Simulation summary

Within DFT-r2SCAN, orthorhombic HfGeW2O10 (Pmm2) (remark: doubtful: it includes the strain energy of another functional's geometry) is found to have a formation energy of -2.37 eV per atom.
Within DFT (LDA), a nanosheet of triniobium octabromide is found to have a work function of 4.53 eV.
A nanosheet of gold difluoride was studied in DFT-r2SCAN (remark: doubtful), where its mean distance to the nearest neighbour equals 2.086 Å, its height between the outermost atoms equals 1.537 Å and its lattice constant a equals 4.403 Å.
Within MACE-MPA-0 (machine-learned potential), Ga4AlAs5 (I-4) is found to have a formation energy of -0.38 eV per atom.
rhombohedral zinc(II) selenide (R3m) (under biaxial strain of +1.5% in the (0001) plane, other dimensions fixed) was studied in MACE-MPA-0 (machine-learned potential), where its energy relative to the unstrained cell equals 4.516 meV/atom and its mean in-plane stress, positive in tension equals 1.956 GPa.
cubic perovskite BaFeO3 (AFM, alternating (001) planes) was studied in BLYP, where its net magnetic moment equals 0.00 μB per atom. Experimentally, BaFeO3 (cubic perovskite, Pm-3m) has a saturation moment per atom of 0.7 μB (powder, in a saturating field, magnetisation).
trigonal Cd3S2Te (P3m1) was studied in DFT (LDA), where its shear modulus (Hill average) equals 14.65 GPa, its Young's modulus (Hill average) equals 40.89 GPa, its elastic constant C11 equals 88.65 GPa, its elastic constant C12 equals 54.56 GPa, its elastic constant C13 equals 49.17 GPa and its elastic constant C33 equals 102.0 GPa.
Within DFT-PBE, trigonal In2GaAl3P6 (P3m1) (remark: doubtful) is found to have a static dielectric constant of 11.8.
A nanosheet of WMoSe4 (biaxial strain ε_∥ = +3%) was studied in GFN1-xTB (tight binding), where its energy relative to the unstrained cell equals 18.39 meV/atom and its mean in-plane stress, positive in tension equals 2.919 N/m.
rhombohedral MoSTe (R3m) was studied in GW (G0W0@PBE), where its theoretical band gap equals 0.57 eV.
Ba2FeNbO6 (P4/mmm) (-3% biaxial strain in the (001) plane) was studied in DFT-PBE, where its lattice constant a equals 3.919 Å, its lattice constant c equals 8.788 Å, its density equals 6.391 g/cm³, its mean distance to the nearest neighbour equals 2.134 Å, its shortest distance from Nb to its first shell of neighbours equals 1.959 Å and its longest distance from Nb to its first shell of neighbours equals 1.997 Å.
Within B3LYP, tetragonal barium hafnium sulfide (P4mm) is found to have a theoretical smallest direct gap of 2.408 eV.
rhombohedral InAlAsSb (R3m) was studied in DFT-PBE, where its lowest optical phonon at the zone centre (negative if imaginary) equals 45.98 cm⁻¹.
monoclinic SnZnS2 (Cm) was studied in MACE-MPA-0+D3(BJ) (machine-learned potential) (remark: doubtful: it relaxed to a cell whose proportions differ from the given one's by over 8%; without LO-TO splitting), where its highest zone-center phonon frequency equals 307 cm⁻¹.
orthorhombic Sc2CoZn4Pb4 (Pmm2) was studied in DFT-PBE, where its volume equals 21.1 Å³ per atom.
Within PET-OMat-S+D3(BJ) (machine-learned potential), triclinic Al2Ge4O11 (P-1) is found to have a volume of 14.0 Å³ per atom.
monoclinic Th2MnN3 (C2/m) was studied in DFT-r2SCAN, where its shortest distance from Mn to its first shell of neighbours equals 1.904 Å and its longest distance from Mn to its first shell of neighbours equals 2.070 Å.
Within vdW-DF-C09, rhombohedral HfZr2Nb2O10 (R-3m) (+1% equibiaxial strain in (0001)) (remark: doubtful) is found to have a density of states within about 0.4 eV of the Fermi level of 0.516 states/eV per atom.
rhombohedral GaAlO3 (R3m) was studied in GW (G0W0@PBE), where its theoretical band gap equals 3.86 eV. Experimentally, GaAlO3 (alloy, R-3c) has a band gap of 6.45 eV (film, XPS energy-loss onset).
Within PET-OMat-S (machine-learned potential), trigonal Sc2AlGaN4 (P3m1) (under uniaxial strain of -3.6% in the [1-100] direction, other dimensions fixed) is found to have an energy relative to the unstrained cell of 13.34 meV/atom and a uniaxial stress, positive in tension of -9.262 GPa.
Within DFT-PBEsol, α-Zr (P63/mmc) (remark: without LO-TO splitting) is found to have a highest zone-center phonon frequency of 161 cm⁻¹.
Within DFT-PBE, trigonal Cd2HgZnTe4 (P3m1) (remark: without LO-TO splitting) is found to have a highest zone-center phonon frequency of 172 cm⁻¹.
rhombohedral MgZnO2 (R3m) (at 6 gigapascals) was studied in DFT-PBEsol, where its hole mass (harmonic mean over directions) equals 0.799 m_e.
orthorhombic TbAl4 (Imma) was studied in r2SCAN+D3(BJ), where its density of states within about 0.2 eV of the Fermi level equals 0.556 states/eV per atom, its spin polarisation near the Fermi level equals -50.99 % and its largest spin moment on one atom equals 6.056 μB.